First-principles data

- orthorhombic Cd2 Mg1 O4 Zn1 [Pmm2]: PBEsol (remark: without LO-TO splitting) highest-frequency Γ mode without LO–TO splitting 513 cm^-1
- TiTe2 [P63mc]: LDA (remark: without LO-TO splitting) highest-frequency Γ mode without LO–TO splitting 288 cm^-1
- cubic Au7 Fe1 [Fm-3m]: PBEsol (remark: not the ground state; without LO-TO splitting) highest-frequency Γ mode without LO–TO splitting 163 cm^-1
- tetragonal Mo1 Pd4 [I4/m], (001)-plane biaxial strain: +2%: HSE06 (remark: without LO-TO splitting) highest-frequency Γ mode without LO–TO splitting 213 cm^-1
- MgCu2GeSeTe3 [Cm]: PBEsol (remark: without LO-TO splitting) highest-frequency Γ mode without LO–TO splitting 271 cm^-1
- Al3NSb2 [I-4m2]: PET-OMAD-S (machine-learned potential) (remark: without LO-TO splitting) highest-frequency Γ mode without LO–TO splitting 405 cm^-1
- tetragonal At3 Ga2 [I41/amd], (110)-plane biaxial strain: +0.75%: PET-MAD-S 1.6 (machine-learned potential) (remark: without LO-TO splitting) highest-frequency Γ mode without LO–TO splitting 124 cm^-1
- rhombohedral Pt1 Te1 [R-3m], (0001)-plane biaxial strain: -0.8%: rVV10 (remark: without LO-TO splitting) highest-frequency Γ mode without LO–TO splitting 162 cm^-1; vs experimental value: Pt1 Te1 (R-3m): highest zone-centre phonon = 185.1 cm⁻¹ (film, Raman)
- hexagonal Cu2 Ni3 Y1 [P6/mmm]: PBEsol (remark: without LO-TO splitting) highest-frequency Γ mode without LO–TO splitting 319 cm^-1
- Sn8PbSi [I-4]: GFN1-xTB (tight binding) (remark: without LO-TO splitting) highest-frequency Γ mode without LO–TO splitting 331 cm^-1
- tetragonal Br4 Cl2 Rb2 Ti1 [I4/mmm]: PBEsol (remark: without LO-TO splitting) highest-frequency Γ mode without LO–TO splitting 343 cm^-1
- tetragonal O2 Sb2 Se1 [I4/mmm]: LDA (remark: without LO-TO splitting) highest-frequency Γ mode without LO–TO splitting 429 cm^-1